nickel germanide NiGe, slab model of the (010) surface, about 10 Å thick, with Pt for the outermost Ni
functional: WC
calculated band gap: 0.00 eV

intermetallic Mo$_3$Ag$_2$ (C2/m), (100)-oriented surface, 13.6 Å film
functional: LDA
near-Fermi-level density of states (DOS, window half-width ≈ 0.2 eV): 0.711 states/eV per atom

ordered Hf$_{0.5}$Zr$_{0.5}$Se$_2$ (C2/m), freestanding sheet, 2 layers
functional: PET-OMAD-S+D3(BJ) (machine-learned potential)
cleavage energy E$_{cl}$: 0.78 J/m2

GeSiW, slab model of the (100) surface, about 8 Å thick, with C for the outermost Ge
functional: LDA
near-Fermi-level density of states (DOS, window half-width ≈ 0.2 eV): 0.467 states/eV per atom

2H-Te$_2$V (P6$_3$/mmc), freestanding sheet, 2 layers
functional: rev-vdW-DF2
⟨d$_{NN}$⟩: 2.704 Å
distance between the outermost atomic planes: 10.34 Å
average interlayer spacing: 6.835 Å

platinum palladium silicide PtPdSi (Amm2), neutral Si vacancy (next to 5 Pd and 4 Pt), 36-atom cell, from the pure elements
functional: r2SCAN+rVV10
remark: doubtful: it includes the strain energy of another functional's geometry
E$_{form}$: 2.64 eV

KCuNb2O6 (R32)
functional: GGA-PBE
E$_{form}$: -2.13 eV/atom

sodium bismuth oxide NaBiO$_2$ (P2$_1$/m)
functional: HSEsol
calculated band gap: 2.44 eV

ordered Sn$_{0.5}$Si$_{0.5}$O$_2$ (Cmmm), neutral Si antisite on the Sn site, 24-atom cell
functional: mBJ
calculated maximum gap around the Fermi energy: 3.566 eV
calculated HOMO-LUMO energy gap ΔE$_{HL}$: 3.566 eV

2H-LiNbS$_2$
functional: GGA-PBEsol
E$_{form}$: -1.43 eV/atom

AlB$_2$P$_3$ (Cmc2$_1$), (110)-oriented surface, 5.2 Å film
functional: GGA-PBE
ionization potential: 5.47 eV

indium aluminum nitride InAl$_2$N$_3$ (Cmc2$_1$)
functional: r2SCAN+D3(BJ)
E$_{form}$: -1.16 eV/atom

ordered Mg$_{0.5}$Zn$_{0.5}$Sc$_2$S$_4$ (F$\bar{4}$3m)
functional: MACE-MPA-0 (machine-learned potential)
E$_{form}$: -1.69 eV/atom

ordered Hf$_{0.5}$Zr$_{0.5}$N (P$\bar{6}$m2)
functional: LDA
remark: doubtful: it includes the strain energy of another functional's geometry
E$_{form}$: -2.36 eV/atom

C$_5$GeSi$_6$ (Pm)
functional: PW91
remark: doubtful: it includes the strain energy of another functional's geometry
mixing enthalpy with respect to Pm SiGe and Pm SiC: -35.56 meV per atom

GaSc2AlN4 (Pm)
functional: optB88-vdW
remark: doubtful: it includes the strain energy of another functional's geometry
E$_{form}$: -1.47 eV/atom

Ge4TeSe3, sheet
functional: GGA-PBE
ionization potential: 4.39 eV

MgGeCS (Pmm2)
functional: PBE+D3
conduction-band effective mass: 0.38 m_e

CrVO4 (I41md)
functional: SevenNet-0 (machine-learned potential)
mean atomic volume: 10.4 Å^3/atom
measured: CrVO4 (Cmcm): volume 11.38 Å³/atom (diffraction)

A-type O$_3$Sc$_2$, F-on-O substitution (4-fold site), 1 in 18
functional: GGA-PBEsol
lattice parameter a: 3.377 Å
cell parameter along the c axis: 5.541 Å
mean dopant-site bond length (CN = 4): 2.212 Å
relative change in volume per atom: 0.731 %

CuI (P4/nmm), sheet, 5 layers
functional: r2SCAN+D3(BJ)
⟨d$_{NN}$⟩: 2.639 Å
distance between the outermost atomic planes: 28.52 Å
average interlayer spacing: 6.279 Å

ordered W$_{0.5}$Mo$_{0.5}$S$_{0.5}$Se$_{1.5}$ (P3m1), neutral S antisite on the Mo site, 24-atom cell
functional: LDA
remark: doubtful: the moment doesn't fit the electron count, so bands are partly filled on this k-mesh
total spin magnetic moment of the cell: 0.544 μB
largest local spin magnetic moment μ$_{spin}$: 0.070 μB

CSi$_3$ (P3m1), (11$\bar{2}$0)-oriented surface, 3.4 Å film
functional: PET-OMat-S (machine-learned potential)
surface energy per unit area: 0.61 J/m2

nickel chromium telluride NiCr$_2$Te$_4$ (C2/m), (001)-oriented surface, 11.9 Å film
functional: WC
workfunction: 4.58 eV